First-principles data

When CoFeVO₅ (space group C2/m) is calculated with r²SCAN+U, the mean atomic volume is 13 Å³/atom. In the lab, Hg(CN)2 (I-42d) shows a volume of 20.64 Å³/atom (diffraction). We ran r²SCAN+rVV10 on Hg(CN)2 (space group I-42d) and found that its mean atomic volume is 20 Å³/atom. Experiment gives Mg2BN2Cl (Pbca) a volume of 14.26 Å³/atom (diffraction). When Mg₂BN₂Cl (space group C2/m) is calculated with DFT-r2SCAN, the mean atomic volume is 16 Å³/atom. We ran DFT-PBE on NpB6 (space group Pm-3m) and found that its mean atomic volume is 10 Å³/atom. When CaLu₂HfO₆ (space group P2₁) is calculated with DFT-r2SCAN, the mean atomic volume is 13 Å³/atom. We ran optB86b-vdW on LaSiBr (space group P-3m1) and found that its mean atomic volume is 27 Å³/atom. When AgInGeSe₄ (space group I-4) is calculated with HSE06+D3, the mean atomic volume is 25 Å³/atom. When Cs₄Mg₄Pb₃ (space group I4/mmm) is calculated with DFT-r2SCAN, the mean atomic volume is 46 Å³/atom. When NaLa₂MnS₅ (space group I4/mcm) is calculated with DFT-r2SCAN, the mean atomic volume is 24 Å³/atom. When Li₅NiSb₂ (space group P-4m2) is calculated with DFT-r2SCAN, the mean atomic volume is 16 Å³/atom. When La₂Be₃Si₃N₈ (space group P3) is calculated with DFT-PBE, the mean atomic volume is 12 Å³/atom. When ThS (Fm-3m) is measured, the volume is 22.80 Å³/atom (diffraction). We ran DFT-PBE on ThS (space group Fm-3m) and found that its mean atomic volume is 23 Å³/atom. We ran r²SCANh on CuBe₂AlSe₄ (space group I-4) and found that its mean atomic volume is 19 Å³/atom. When K₃AlZrBr₁₀ (space group R3m) is calculated with DFT-r2SCAN, the mean atomic volume is 42 Å³/atom. Experimentally, TeO3 (R-3c) has a volume of 11.27 Å³/atom (diffraction). We ran DFT-r2SCAN on TeO₃ (space group Pnma) and found that its mean atomic volume is 12 Å³/atom. We ran r²SCAN+U on InF (space group P4/nmm) and found that its mean atomic volume is 20 Å³/atom. We ran DFT-PBE on half-Heusler NbIrSn and found that its mean atomic volume is 20 Å³/atom. We ran DFT-r2SCAN on MgMn₃Sn₂ (space group P4mm) and found that its mean atomic volume is 20 Å³/atom. We ran DFT-PBEsol on KMnO2 (space group Pmn21) and found that its mean atomic volume is 13 Å³/atom. When NiMnFeF₆ (space group P312) is calculated with DFT-PBE, the mean atomic volume is 12 Å³/atom. Measurements on NaCl (Fm-3m) find a volume of 21.99 Å³/atom (293 K, diffraction). We ran DFT-r2SCAN on NaCl (space group R3m) and found that its mean atomic volume is 34 Å³/atom. Experiment gives Fe2N (P-31m) a volume of 9.75 Å³/atom (diffraction). We ran DFT-r2SCAN on Fe2N (space group Pbcn) and found that its mean atomic volume is 10 Å³/atom. We ran DFT-PBE on BaZnSiO₄ (space group P6₃) and found that its mean atomic volume is 15 Å³/atom. When NaC₆ (space group P6₃/mmc) is calculated with r²SCAN+rVV10, the mean atomic volume is 10 Å³/atom. We ran r²SCAN+rVV10 on RaSr₂Bi₂ (space group Pnma) and found that its mean atomic volume is 43 Å³/atom. We ran r²SCAN+rVV10 on LuBiCl6 (space group P21/m) and found that its mean atomic volume is 24 Å³/atom. When Ca2Mn3O8 (C2/m) is measured, the volume is 11.53 Å³/atom (diffraction). We ran DFT-r2SCAN on Ca₂Mn₃O₈ (space group C2/m) and found that its mean atomic volume is 11 Å³/atom. When Mn₂Fe₂O₅ (space group Cmcm) is calculated with DFT-r2SCAN, the mean atomic volume is 10 Å³/atom. When LuAuO₂ (space group R-3m) is calculated with r²SCAN+rVV10, the mean atomic volume is 16 Å³/atom. We ran DFT-r2SCAN on Li₂Cu₅S₅ (space group P3m1) and found that its mean atomic volume is 16 Å³/atom. When NaRhH₄ (space group Cmcm) is calculated with DFT-r2SCAN, the mean atomic volume is 9 Å³/atom. We ran r²SCAN+rVV10 on Hg₃GeO₂F₆ (space group P-3m1) and found that its mean atomic volume is 16 Å³/atom.